DFT results

Na2Mg2AlP3O12 [Ibca], element: Mg by a learned potential, harmonic, on a structure that the potential relaxed and DFT didn't -> lowest optical phonon at Γ (negative if imaginary) by a learned potential -62 cm⁻¹, highest phonon at Γ without the LO shift by a learned potential 1195 cm⁻¹, lowest phonon among the waves that double the cell (negative if imaginary) by a learned potential -65 cm⁻¹, most imaginary phonon (negative, or 0 if there is none) by a learned potential -65 cm⁻¹, top of the phonon spectrum by a learned potential 1216 cm⁻¹
Rb6PdGe4Cl24 [C2/m] by a learned potential, harmonic, on a structure that the potential relaxed and DFT didn't -> lowest optical phonon at Γ (negative if imaginary) by a learned potential -4 cm⁻¹, highest phonon at Γ without the LO shift by a learned potential 476 cm⁻¹, lowest phonon among the waves that double the cell (negative if imaginary) by a learned potential -2 cm⁻¹, top of the phonon spectrum by a learned potential 485 cm⁻¹
Li2TiS3 [R-3] by PET-MAD, harmonic, on a structure that the potential relaxed and DFT didn't -> lowest optical phonon at Γ (negative if imaginary) by a learned potential 87 cm⁻¹, highest phonon at Γ without the LO shift by a learned potential 429 cm⁻¹, lowest phonon among the waves that double the cell (negative if imaginary) by a learned potential 10 cm⁻¹, most imaginary phonon (negative, or 0 if there is none) by a learned potential 0 cm⁻¹, top of the phonon spectrum by a learned potential 440 cm⁻¹, mean phonon frequency by a learned potential 233 cm⁻¹
Ba2LaGaTe3Se2 [Ima2] by a learned potential, harmonic, on a structure that the potential relaxed and DFT didn't -> lowest optical phonon at Γ (negative if imaginary) by a learned potential 38 cm⁻¹, highest phonon at Γ without the LO shift by a learned potential 255 cm⁻¹, lowest phonon among the waves that double the cell (negative if imaginary) by a learned potential 25 cm⁻¹, most imaginary phonon (negative, or 0 if there is none) by a learned potential 0 cm⁻¹, top of the phonon spectrum by a learned potential 272 cm⁻¹, mean phonon frequency by a learned potential 105 cm⁻¹
LiZn3 [R-3c] by a learned potential, harmonic, on a structure that the potential relaxed and DFT didn't -> lowest optical phonon at Γ (negative if imaginary) by a learned potential -74 cm⁻¹, highest phonon at Γ without the LO shift by a learned potential 397 cm⁻¹, lowest phonon among the waves that double the cell (negative if imaginary) by a learned potential -43 cm⁻¹, most imaginary phonon (negative, or 0 if there is none) by a learned potential -74 cm⁻¹, top of the phonon spectrum by a learned potential 404 cm⁻¹
Na4SrFe3P4O16 [Pm] by a learned potential, harmonic, on a structure that the potential relaxed and DFT didn't -> lowest optical phonon at Γ (negative if imaginary) by a learned potential 60 cm⁻¹, highest phonon at Γ without the LO shift by a learned potential 1221 cm⁻¹, lowest phonon among the waves that double the cell (negative if imaginary) by a learned potential 21 cm⁻¹, most imaginary phonon (negative, or 0 if there is none) by a learned potential 0 cm⁻¹, top of the phonon spectrum by a learned potential 1236 cm⁻¹, mean phonon frequency by a learned potential 432 cm⁻¹
CoOs7Si8 [Pm-3m] by a learned potential, harmonic, on a structure that the potential relaxed and DFT didn't -> lowest optical phonon at Γ (negative if imaginary) by a learned potential 99 cm⁻¹, highest phonon at Γ without the LO shift by a learned potential 515 cm⁻¹, lowest phonon among the waves that double the cell (negative if imaginary) by a learned potential 68 cm⁻¹, most imaginary phonon (negative, or 0 if there is none) by a learned potential 0 cm⁻¹, top of the phonon spectrum by a learned potential 515 cm⁻¹, mean phonon frequency by a learned potential 235 cm⁻¹
YCrTeO6 [P312] by a learned potential, harmonic, on a structure that the potential relaxed and DFT didn't -> lowest optical phonon at Γ (negative if imaginary) by a learned potential 174 cm⁻¹, highest phonon at Γ without the LO shift by a learned potential 740 cm⁻¹, lowest phonon among the waves that double the cell (negative if imaginary) by a learned potential 72 cm⁻¹, most imaginary phonon (negative, or 0 if there is none) by a learned potential 0 cm⁻¹, top of the phonon spectrum by a learned potential 774 cm⁻¹, mean phonon frequency by a learned potential 412 cm⁻¹
TaW2B4 (tantalum tungsten boride) [Immm] by a learned potential, harmonic, on a structure that the potential relaxed and DFT didn't -> lowest optical phonon at Γ (negative if imaginary) by a learned potential 135 cm⁻¹, highest phonon at Γ without the LO shift by a learned potential 744 cm⁻¹, lowest phonon among the waves that double the cell (negative if imaginary) by a learned potential 47 cm⁻¹, most imaginary phonon (negative, or 0 if there is none) by a learned potential 0 cm⁻¹, top of the phonon spectrum by a learned potential 762 cm⁻¹, mean phonon frequency by a learned potential 404 cm⁻¹
chalcopyrite LiInTe2 [I-42d] by a learned potential, harmonic, on a structure that the potential relaxed and DFT didn't -> lowest optical phonon at Γ (negative if imaginary) by a learned potential 45 cm⁻¹, highest phonon at Γ without the LO shift by a learned potential 342 cm⁻¹, lowest phonon among the waves that double the cell (negative if imaginary) by a learned potential 29 cm⁻¹, most imaginary phonon (negative, or 0 if there is none) by a learned potential 0 cm⁻¹, top of the phonon spectrum by a learned potential 344 cm⁻¹, mean phonon frequency by a learned potential 159 cm⁻¹
BSF7 [P213] by a learned potential, harmonic, on a structure that the potential relaxed and DFT didn't -> lowest optical phonon at Γ (negative if imaginary) by a learned potential -13 cm⁻¹, highest phonon at Γ without the LO shift by a learned potential 1174 cm⁻¹, lowest phonon among the waves that double the cell (negative if imaginary) by a learned potential -9 cm⁻¹, top of the phonon spectrum by a learned potential 1193 cm⁻¹
Na4LiAgAl2F12 [R3] by a learned potential, harmonic, on a structure that the potential relaxed and DFT didn't -> lowest optical phonon at Γ (negative if imaginary) by a learned potential 62 cm⁻¹, highest phonon at Γ without the LO shift by a learned potential 683 cm⁻¹, lowest phonon among the waves that double the cell (negative if imaginary) by a learned potential 39 cm⁻¹, most imaginary phonon (negative, or 0 if there is none) by a learned potential 0 cm⁻¹, top of the phonon spectrum by a learned potential 690 cm⁻¹, mean phonon frequency by a learned potential 289 cm⁻¹
LiCa3Ni4H12 (lithium calcium nickel hydride) [Im-3m], element: Li by a learned potential, harmonic, on a structure that the potential relaxed and DFT didn't -> lowest optical phonon at Γ (negative if imaginary) by a learned potential 140 cm⁻¹, highest phonon at Γ without the LO shift by a learned potential 1328 cm⁻¹, lowest phonon among the waves that double the cell (negative if imaginary) by a learned potential 112 cm⁻¹, most imaginary phonon (negative, or 0 if there is none) by a learned potential 0 cm⁻¹, top of the phonon spectrum by a learned potential 1418 cm⁻¹, mean phonon frequency by a learned potential 672 cm⁻¹
YCrWO6 (yttrium chromium tungsten oxide) [P312] by a learned potential, harmonic, on a structure that the potential relaxed and DFT didn't -> lowest optical phonon at Γ (negative if imaginary) by a learned potential 118 cm⁻¹, highest phonon at Γ without the LO shift by a learned potential 815 cm⁻¹, lowest phonon among the waves that double the cell (negative if imaginary) by a learned potential 46 cm⁻¹, most imaginary phonon (negative, or 0 if there is none) by a learned potential 0 cm⁻¹, top of the phonon spectrum by a learned potential 816 cm⁻¹, mean phonon frequency by a learned potential 386 cm⁻¹
MoTeO6 [R-3] by a learned potential, harmonic, on a structure that the potential relaxed and DFT didn't -> lowest optical phonon at Γ (negative if imaginary) by a learned potential 123 cm⁻¹, highest phonon at Γ without the LO shift by a learned potential 954 cm⁻¹, lowest phonon among the waves that double the cell (negative if imaginary) by a learned potential 54 cm⁻¹, most imaginary phonon (negative, or 0 if there is none) by a learned potential 0 cm⁻¹, top of the phonon spectrum by a learned potential 964 cm⁻¹, mean phonon frequency by a learned potential 408 cm⁻¹
Sm2NiO4 (samarium nickel oxide) [P42/ncm], element: O by a learned potential, harmonic, on a structure that the potential relaxed and DFT didn't -> lowest optical phonon at Γ (negative if imaginary) by a learned potential 65 cm⁻¹, highest phonon at Γ without the LO shift by a learned potential 729 cm⁻¹, lowest phonon among the waves that double the cell (negative if imaginary) by a learned potential 38 cm⁻¹, most imaginary phonon (negative, or 0 if there is none) by a learned potential 0 cm⁻¹, top of the phonon spectrum by a learned potential 729 cm⁻¹, mean phonon frequency by a learned potential 291 cm⁻¹
CaSO4 [P21/c] by a learned potential, harmonic, on a structure that the potential relaxed and DFT didn't -> lowest optical phonon at Γ (negative if imaginary) by a learned potential 56 cm⁻¹, highest phonon at Γ without the LO shift by a learned potential 1279 cm⁻¹, lowest phonon among the waves that double the cell (negative if imaginary) by a learned potential 40 cm⁻¹, top of the phonon spectrum by a learned potential 1294 cm⁻¹, mean phonon frequency by a learned potential 500 cm⁻¹, ratio of the lowest phonon gap's upper edge to its lower (1 if there is no gap) by a learned potential 1.28 [observed: CaSO4 (Cmcm): highest zone-centre phonon = 1160 cm⁻¹ (Raman)]
POF7 [P1] by a learned potential, harmonic, on a structure that the potential relaxed and DFT didn't -> lowest optical phonon at Γ (negative if imaginary) by a learned potential 31 cm⁻¹, highest phonon at Γ without the LO shift by a learned potential 1007 cm⁻¹, lowest phonon among the waves that double the cell (negative if imaginary) by a learned potential -9 cm⁻¹, top of the phonon spectrum by a learned potential 1052 cm⁻¹
AgSn3 intermetallic [Pm-3m] by a learned potential, harmonic, on a structure that the potential relaxed and DFT didn't -> lowest optical phonon at Γ (negative if imaginary) by a learned potential 33 cm⁻¹, highest phonon at Γ without the LO shift by a learned potential 107 cm⁻¹, lowest phonon among the waves that double the cell (negative if imaginary) by a learned potential -32 cm⁻¹, most imaginary phonon (negative, or 0 if there is none) by a learned potential -32 cm⁻¹, top of the phonon spectrum by a learned potential 131 cm⁻¹
RbGdTi2O6 (rubidium gadolinium titanium oxide) [Cmc21] by a learned potential, harmonic, on a structure that the potential relaxed and DFT didn't -> lowest optical phonon at Γ (negative if imaginary) by a learned potential -22 cm⁻¹, highest phonon at Γ without the LO shift by a learned potential 841 cm⁻¹, lowest phonon among the waves that double the cell (negative if imaginary) by a learned potential 41 cm⁻¹, most imaginary phonon (negative, or 0 if there is none) by a learned potential -22 cm⁻¹, top of the phonon spectrum by a learned potential 842 cm⁻¹
NF3 [I-43m] by a learned potential, harmonic, on a structure that the potential relaxed and DFT didn't -> lowest optical phonon at Γ (negative if imaginary) by a learned potential -48 cm⁻¹, highest phonon at Γ without the LO shift by a learned potential 1057 cm⁻¹, lowest phonon among the waves that double the cell (negative if imaginary) by a learned potential -42 cm⁻¹, most imaginary phonon (negative, or 0 if there is none) by a learned potential -48 cm⁻¹, top of the phonon spectrum by a learned potential 1064 cm⁻¹
Lu2Ta3N4 (lutetium tantalum nitride) [P63/mmc] by a learned potential, harmonic, on a structure that the potential relaxed and DFT didn't -> lowest optical phonon at Γ (negative if imaginary) by a learned potential 33 cm⁻¹, highest phonon at Γ without the LO shift by a learned potential 661 cm⁻¹, lowest phonon among the waves that double the cell (negative if imaginary) by a learned potential 20 cm⁻¹, most imaginary phonon (negative, or 0 if there is none) by a learned potential 0 cm⁻¹, top of the phonon spectrum by a learned potential 661 cm⁻¹, mean phonon frequency by a learned potential 329 cm⁻¹
Ir2Pt6Si3B [Cm], element: B by a learned potential, harmonic, on a structure that the potential relaxed and DFT didn't -> lowest optical phonon at Γ (negative if imaginary) by a learned potential 48 cm⁻¹, highest phonon at Γ without the LO shift by a learned potential 577 cm⁻¹, lowest phonon among the waves that double the cell (negative if imaginary) by a learned potential 26 cm⁻¹, most imaginary phonon (negative, or 0 if there is none) by a learned potential 0 cm⁻¹, top of the phonon spectrum by a learned potential 621 cm⁻¹, mean phonon frequency by a learned potential 224 cm⁻¹
ordered Ta0.5Nb2.5Sn [P-4m2] by a learned potential, harmonic, on a structure that the potential relaxed and DFT didn't -> lowest optical phonon at Γ (negative if imaginary) by a learned potential 77 cm⁻¹, highest phonon at Γ without the LO shift by a learned potential 208 cm⁻¹, lowest phonon among the waves that double the cell (negative if imaginary) by a learned potential 31 cm⁻¹, most imaginary phonon (negative, or 0 if there is none) by a learned potential 0 cm⁻¹, top of the phonon spectrum by a learned potential 214 cm⁻¹, mean phonon frequency by a learned potential 143 cm⁻¹